Calculations on Gd2Si2O7 [C2/m] with SevenNet-l3i5+D3(BJ) (machine-learned potential) yield a volume of 14 Å³/atom. Measurements on Gd2Si2O7 (P-1) find a volume of 12.29 Å³/atom (diffraction). With PET-OMat-S (machine-learned potential), we obtain for the chromium cobalt germanide CrCo<sub>2</sub>Ge [P4/mmm, No. 123] (-0.8% biaxial strain in the (110) plane) an energy relative to the unstrained cell of 1.082 meV/atom and a mean in-plane stress, positive in tension of -1.758 GPa. Calculations on Cs<sub>4</sub>RbAuO<sub>2</sub>Se [P4/mmm, No. 123] with DFT-LDA (remark: doubtful: it includes the strain energy of another functional's geometry) yield an energy of formation of -1.2 eV/atom. Calculations on Ga<sub>3</sub>Al<sub>3</sub>Sb<sub>2</sub>PAs<sub>3</sub> [Cm, No. 8] (+3% uniaxial strain along [100]) with r2SCAN meta-GGA yield a volume of 25 Å³/atom. With DFT (PBEsol), we obtain for the cesium lanthanum tin oxide CsLaSn<sub>2</sub>O<sub>6</sub> [P4/mmm, No. 123] (-1.5% uniaxial strain along [001]) a mean electron mass of 0.19 m_e. With r2SCAN meta-GGA, we obtain for intermetallic MnNi<sub>3</sub>Ga<sub>2</sub> [P-3m1, No. 164] (spins parallel) a volume of 12 Å³/atom. Calculations on the gallium aluminum phosphide Ga<sub>3</sub>AlP<sub>4</sub> [Cm, No. 8] with HSE06@PBE yield a calculated band gap of 2.2 eV. Calculations on intermetallic LaZn<sub>3</sub>Al [I4mm, No. 107] (+0.8% uniaxial strain along [110]) with r2SCAN meta-GGA yield a lattice constant a of 4.356 Å, a lattice constant c of 10.43 Å, a density of 6.078 g/cm³, a mean distance to the nearest neighbour of 2.688 Å, a shortest distance from Al to its first shell of neighbours of 2.513 Å and a longest distance from Al to its first shell of neighbours of 2.573 Å. Calculations on the strontium lutetium bismuth oxide Sr<sub>2</sub>LuBiO<sub>6</sub> [C2/m, No. 12] with r2SCAN meta-GGA (remark: doubtful) yield a hole mass (harmonic mean over directions) of 1.280 m_e. With r2SCAN meta-GGA, we obtain for molybdic oxide-II (+1.5% shear strain between [100] and [010]) a median energy of the optical transitions of 5.872 eV. With TPSS, we obtain for D024 TiPt<sub>3</sub> (+3.38% shear strain between [0001] and [11-20]) a density of states within about 0.4 eV of the Fermi level of 0.559 states/eV per atom. With rev-vdW-DF2, we obtain for Te<sub>3</sub>As<sub>4</sub> [R-3m, No. 166] (+3% uniaxial strain along [0001], other dimensions held) a calculated band gap of 0.0 eV.